DFT results

N2S3Cl2 (space group P21), sheet, 2 layers by rVV10 → cleavage energy 0.35 J/m²
Pd8Pt4TiZr3 (space group I4/mmm, no. 139) by HISS → energy of mixing from ZrPtPd2 and TiPtPd2 in the P4/mmm structure 2.870 meV/atom
Pt4SSe7 (space group P3m1, no. 156), Sb_Pt center (site 4 of 4), 1 in 12 by rVV10 → density of states within about 0.4 eV of the Fermi level 0.267 states/eV per atom
Na2GeSe3 (space group P2_1/c, no. 14), S_Se center (site 2 of 3), 1 in 12 by r²SCAN+D3(BJ) → calculated widest gap near the Fermi level 2.250 eV, calculated gap between filled and empty levels 2.250 eV [measured: undoped Na2GeSe3 (P21/c): band gap 2.6 eV (absorption edge in optical transmission)]
ZrSe2 (space group R-3m, no. 166), nanosheet, 3 layers by vdW-DF-cx → electron affinity 5.28 eV [measured: ZrSe2 (P-3m1): electron affinity 5.02 eV ((001) face, photoemission threshold minus known band gap)]
UPO4Cl (space group Cmcm, no. 63) by HSE → largest spin moment on one atom 1.664 μB
PdPtMgGe (space group F-43m, no. 216) by MS-B86bl (remark: doubtful: it includes the strain energy of another functional's geometry) → energy of formation -0.60 eV per atom
Ga4InSb5 (space group Imm2, no. 44) by evGW0@r²SCAN → median energy of the optical transitions 3.895 eV
(11-20) Pd2La2SiAs surface (space group P-6m2, no. 187), 8.6 Å film by r²SCAN+SOC → calculated band gap 0.00 eV
RbLiPdF6 (space group P312), (11-20) surface, 7.9 Å film by GGA-PBEsol → electron affinity 7.37 eV
V2MoB6 (space group P6/mmm), W substituting for V, 1 in 6 by MACE-MPA-0 (machine-learned potential) → substitution energy 1.83 eV
(010) Cu2AgCa2 surface (space group C2/c, no. 15), 8.4 Å film by GGA-PBEsol → surface energy 0.88 J/m²
(100) Hg3BeS4 surface (space group I-42m, no. 121), 14.0 Å film by r²SCAN → ionization potential 6.54 eV
NiAu4Cu3Sn4 (space group Pmmm), neutral Sn interstitial, 24-atom cell by HISS → density of states within about 0.4 eV of the Fermi level 0.279 states/eV per atom
CuPt7 (space group Fm-3m, no. 225), Sn_Cu center, 1 in 4 by optB88-vdW (remark: doubtful) → density of states within about 0.4 eV of the Fermi level 1.097 states/eV per atom
(001) VNb2C2 surface (space group C2/m, no. 12), 22.1 Å film by v2-sregTM → density of states within about 0.2 eV of the Fermi level 0.536 states/eV per atom
ScIBr (space group P2_1/m, no. 11) by rVV10 (remark: without LO-TO splitting) → top optical phonon 251 cm⁻¹
GaZn2Sc3 (space group P4/mmm, no. 123) by HSE → density of states within about 0.2 eV of the Fermi level 0.512 states/eV per atom
Pd5S2 (space group C2/c), (001) surface, 8.0 Å film by PET-OMAD-S (machine-learned potential) → surface energy 0.88 J/m²
CuCs5As2 (space group R-3m, no. 166), K_Cs center (14-fold site), 1 in 20 by GGA-PBEsol → calculated widest gap near the Fermi level 0.676 eV, calculated gap between filled and empty levels 0.676 eV
CuPd8 (space group I4/mmm, no. 139) by GGA-PBEsol (remark: without LO-TO splitting) → top optical phonon 213 cm⁻¹
Bi2Au3K2Fr (space group R-3m, no. 166) by PET-MAD-S 1.6 (machine-learned potential) → shear modulus (Hill average) 9.68 GPa, Young's modulus (Hill average) 24.86 GPa, elastic constant C11 29.25 GPa, elastic constant C12 13.00 GPa, elastic constant C13 14.47 GPa, elastic constant C33 30.72 GPa
HgBa2PSb (space group P-1, no. 2), V_Hg⁰ center, 30-atom cell by evGW0@r²SCAN → calculated widest gap near the Fermi level 1.036 eV, calculated gap between filled and empty levels 1.036 eV
Pd3Mn (space group P6_3/mmc, no. 194), Pd_Mn⁰ center, 24-atom cell, Pd-rich by r²SCAN → defect formation energy -0.14 eV
(110) Cu7Rh3 surface (space group C2/m, no. 12), 14.1 Å film by r²SCAN+SOC (remark: doubtful: it includes the strain energy of another functional's geometry) → surface energy 2.05 J/m²
(110) NiYLa2 surface (space group P4mm, no. 99), 7.4 Å film by vdW-DF → density of states within about 0.2 eV of the Fermi level 1.317 states/eV per atom
(11-20) In5N3As2 surface (space group R-3m, no. 166), 5.2 Å film by GGA-PBEsol → density of states within about 0.2 eV of the Fermi level 0.130 states/eV per atom
Na2MoO4 (space group Fddd), Nb substituting for Mo, 1 in 4 by GGA-PBEsol → substitution energy 1.13 eV
MgMnBi2S4Br2 (space group C2/m), neutral Br vacancy, 30-atom cell by B3PW91 (remark: not the ground state; doubtful: the moment doesn't fit the electron count, so bands are partly filled on this k-mesh) → calculated widest gap near the Fermi level 1.706 eV, calculated gap between filled and empty levels 0.000 eV, net spin moment of the cell 14.5 μB, largest spin moment on one atom 4.490 μB
Ga6In2Se7S, Te_Se center (site 1 of 7) in a sheet, 1 in 14 by HISS+SOC → calculated widest gap near the Fermi level 2.855 eV, calculated gap between filled and empty levels 2.855 eV
(11-20) Ti2CSb surface (space group R-3m, no. 166), 9.6 Å film by HISS → calculated band gap 0.00 eV
MgScAu4Zn2 (space group R-3m), neutral Au-on-Zn antisite, 32-atom cell, from the pure elements by GGA-PBEsol → defect formation energy -0.11 eV